DFT results

Compound & Symmetry & Method & Calculated energy gap [eV] & experiment \\
\hline
LaO₆SbSn & P312 & DD-r2SCANH with spin-orbit coupling & 6.35 & - \\
AlAs₄CuSi₂ & I4̄ & hybrid DFT (HSE06) & 1.42 & - \\
Na₄O₅Re & P1̄ & DFT (r2SCAN) & 0.76 & - \\
AsP & R3m & hybrid DFT (HSE06) & 0.00 & AsP (alloy, Cmce): band gap 0.23 eV (FTIR absorption) \\